Computed values

PbTiO3 (lead titanium oxide) [P4mm]; mBJ; theoretical energy band gap 2.39 eV
B2NAs [P-4m2], +1.5% uniaxial strain along [110]; revPBE; mean atomic volume 9.8 Å³/atom
O3-sodium cobalt oxide [R-3m]; GGA-PBEsol; mean atomic volume 9.3 Å³/atom
MgGeN2 (magnesium germanium nitride) [P3m1], +1.5% biaxial strain in the (0001) plane; r2SCAN+D3(BJ); total energy per atom referenced to zero strain 5.580 meV atom⁻¹; half-trace of the in-plane stress tensor (compression negative) 4.949 GPa
half-Heusler LiCdN [F-43m]; B3LYP; theoretical energy band gap 0.58 eV
HfTi2N3 [I4/mmm]; PET-OMat-S (machine-learned potential); second-order elastic constant C44 116.0 GPa; Voigt-Reuss-Hill Poisson ratio ν_VRH 0.259; longitudinal wave speed cL in a polycrystal 7.357 km s⁻¹; transverse acoustic velocity vT in polycrystalline form 4.194 km s⁻¹; Debye temperature ΘD from the average sound velocity 635.0 K
NbTaN2 [P-3m1]; AM05; mean atomic volume 10.6 Å³/atom
RhGa3 [Pm-3m]; r2SCAN meta-GGA; enthalpy of formation -0.14 eV/atom [measured: RhGa3 (P42/mnm): formation enthalpy -179 kJ/mol (by direct synthesis calorimetry)]
Mg6CdIn [P-6m2]; DFT-LDA (remark: doubtful: it includes the strain energy of another functional's geometry); ΔE_mix vs. P63/mmc Mg3Cd and P63/mmc Mg3In 4.417 meV atom⁻¹
blue gold (AuIn2), +1.6% biaxial strain in the (001) plane, other dimensions held; PBE+D3; average DOS within approximately ±0.2 eV of the Fermi level 0.350 states/eV per atom; average Fermi velocity 11.61 10⁵ m/s; total energy per atom referenced to zero strain 4.104 meV atom⁻¹; half-trace of the in-plane stress tensor (compression negative) 1.932 GPa
D03 Cu3Al, at 20 GPa; PET-MAD-S 1.6 (machine-learned potential); mean atomic volume 10.8 Å³/atom
Nb2CAs MAX phase [P63/mmc]; GGA-PBEsol; average DOS within approximately ±0.2 eV of the Fermi level 0.361 states/eV per atom; shear modulus (VRH average) 132.5 GPa; polycrystalline Young's modulus (Hill) 331.9 GPa; second-order elastic constant C11 359.5 GPa; second-order elastic constant C12 116.1 GPa; second-order elastic constant C13 176.1 GPa